| formula | symmetry | case | method | remark | result | experiment |
|---|---|---|---|---|---|---|
| AgCuIn$_4$ | No. 97 | (100) surface plane, 13.5 Å slab | AM05 | - | E$_{vac}$ − E$_F$ 3.76 eV | - |
| perovskite-type RbNbO$_3$ | No. 38 | - | PBE0@PBE | - | calculated largest E$_g$ near the Fermi energy 4.903 eV; calculated HOMO-LUMO energy gap ΔE$_{HL}$ 4.903 eV | - |
| Ti$_2$VTa$_2$C$_5$ | No. 166 | - | PBE | - | density of states within about 0.4 eV of the Fermi energy 0.333 states/eV per atom | - |
| NiMoP$_2$ | No. 194 | (11$\bar{2}$0) surface plane, 5.0 Å slab | PBEsol | - | density of states within about 0.2 eV of the Fermi energy 0.398 states/eV per atom | - |
| Si$_2$CGe | No. 31 | - | MACE-MPA-0 (machine-learned potential) | - | VRH shear modulus G 48.34 GPa; E$_{VRH}$ 128.3 GPa | - |
| Hf3CN2 | P-3m1 | (10-10) surface, 8.3 Å film | LDA | - | density of states within about 0.2 eV of the Fermi energy 0.341 states/eV per atom | - |
| Pd$_3$Pt$_5$ | No. 139 | - | PET-OMat-S (machine-learned potential) | - | bulk modulus B 214 GPa | - |
| SrPdCdGa$_2$ | No. 129 | (100) surface plane, 4.4 Å slab | PBEsol | - | E$_{vac}$ − E$_F$ 3.14 eV | - |
| 2H-WS2 | P63/mmc | sheet, 1 layer | LDA | - | electron affinity (EA) 4.02 eV | WS2 (R3m): electron affinity 3.62 eV (film, 1 layer, inverse photoemission with UPS) |
| LaSbO$_4$ | No. 60 | - | PBEsol | without LO-TO splitting | highest Γ-point phonon frequency 684 cm^-1 | - |
| Li$_2$MnCoAs$_2$ | No. 115 | (001) surface plane, 6.2 Å slab | PBE | doubtful | nearest-neighbor distance averaged over all atoms 2.514 Å; distance between the top and bottom atomic planes of the slab 3.962 Å; separation of the closest pair of atoms 2.400 Å | - |
| HfTi3N4 | Cmmm | O substituting for N (next to 1 Hf and 5 Ti), 12.5% O | RPBE | - | density of states within about 0.4 eV of the Fermi energy 0.371 states/eV per atom | - |
| MoRuN$_2$ | No. 58 | (100) surface plane, 9.9 Å slab | LDA | - | density of states within about 0.2 eV of the Fermi energy 0.662 states/eV per atom | - |
| MgZn3O4 | Pm | - | RPBE | doubtful: it includes the strain energy of another functional's geometry | formation energy -1.58 eV per atom | - |
| SrAl$_2$Si$_2$ | No. 164 | neutral silicon-site vacancy, 30-site supercell | PBEsol | - | average outward displacement of the defect's nearest neighbors -0.059 Å; greatest distance moved by any host atom 0.174 Å | - |
| SnSi$_3$O$_8$ | No. 3 | - | PBE+D3 | doubtful: it includes the strain energy of another functional's geometry | ΔH$_{mix}$ relative to SnO$_2$ (Pbcn) and SiO$_2$ (Pbcn) 82.21 meV/atom | - |
| InTe | No. 160 | ultrathin sheet, 3L | HSE06@PBE | - | calculated E$_g$^dir 1.231 eV | InTe (P63/mmc): band gap 2.1 eV (film, 1 layer, scanning tunnelling spectroscopy) |
| AgAl | P-6m2 | (11-20) surface, 5.9 Å film | PBEsol | doubtful: it includes the strain energy of another functional's geometry | surface formation energy 1.00 J m-2 | - |
| SnGe$_3$Si$_2$N$_8$ | No. 6 | vanadium substituting for germanium (site 1 of 3), substitution level 1/6 | PBE | - | net spin magnetisation per cell 1 μ_B; largest atomic spin magnetic moment 0.889 μ_B | - |
| CdHgZnS$_3$ | No. 156 | +2% biaxial strain in the (0001) plane, indexed on the ordered cell | PBE | - | lattice constant a 4.170 Å; c 9.941 Å | - |
| Na$_2$LiSn | No. 194 | - | PET-OMat-S (machine-learned potential) | - | lowest optical phonon frequency at Γ (imaginary shown as negative) 45.77 cm^-1 | - |
| Pt2NiCd | C2/m | - | PET-OMat-S (machine-learned potential) | - | average volume per atom 15.4 Å3/atom | - |
| MoS$_2$ | - | neutral molybdenum-on-sulfur antisite defect in a sheet, S-rich environment, 36 atoms per supercell | PBEsol | doubtful: it includes the strain energy of another functional's geometry | E$_{form}$ 8.64 eV | - |
| beta-SiC | - | - | PBEsol | - | average volume per atom 10.4 Å3/atom | volume 10.35 Å³/atom (diffraction) |